At the PBEsol level, LuSrSb [I4/mmm, no. 139] shows a calculated E$_g$ of 0.00 eV.
According to HSE06, Ti3ZnAl2 [Cmmm] (remark: without LO-TO splitting) has a highest phonon wavenumber at q = 0 (without LO–TO splitting) of 319 1/cm.
At the PET-OMat-S (machine-learned potential) level, AuSbTe [C2/c, no. 15] shows a Voigt–Reuss–Hill shear modulus of 19.98 GPa, an E$_{VRH}$ of 50.07 GPa, an isotropic Poisson ratio (VRH) of 0.253, a polycrystalline longitudinal elastic wave velocity v$_l$ of 2.594 km/s, a transverse wave speed c$_T$ in a polycrystalline solid of 1.492 km/s and an elastic Debye temperature θ$_D$ of 163.4 K.
According to PBEsol, NbBiO$_4$ [Cmc2$_1$, no. 36] (+1.5% uniaxial strain along [010]) (remark: without LO-TO splitting) has a highest phonon wavenumber at q = 0 (without LO–TO splitting) of 862 1/cm. Experiment gives unstrained NbBiO4 (Pnna) a highest zone-centre phonon of 894 cm⁻¹ (powder, Raman scattering at room temperature).
According to PET-MAD-S 1.6 (machine-learned potential), HfAsN [P4/nmm, no. 129] has an E$_f$ of -1.28 eV per atom.
According to SevenNet-0 (machine-learned potential), PtAl3 [Cmcm] (remark: doubtful: it relaxed to a cell whose proportions differ from the given one's by over 8%) has an E$_f$ of -0.54 eV per atom.
According to r2SCAN, InGaAlVAs4 [Pm] (+0.8% uniaxial strain along [100]) has a lowest optical phonon frequency at Γ (imaginary shown as negative) of 45.84 1/cm.
According to r2SCAN, SnMg$_2$O$_4$ [Pbam, no. 55] (remark: without LO-TO splitting) has a highest phonon wavenumber at q = 0 (without LO–TO splitting) of 707 1/cm.
According to HSE06, Pb$_2$CuAs$_3$ [Cc, no. 9] (+1.5% biaxial strain in the (010) plane) has an atomic volume of 27.9 Å³ per atom.
At the HSE06 level, TaO [R$\bar{3}$m, no. 166] (at 16 GPa) shows a calculated E$_g$ of 0.00 eV.
According to r2SCAN, CdTa2O6 [Imm2] (remark: doubtful) has a conduction-band effective mass of 0.78 m_0.
At the vdW-DF-cx level, Cu$_3$Ga$_2$LaO$_6$ [C2/m, no. 12] shows a directionally averaged hole effective mass (harmonic mean) of 2.388 m_0.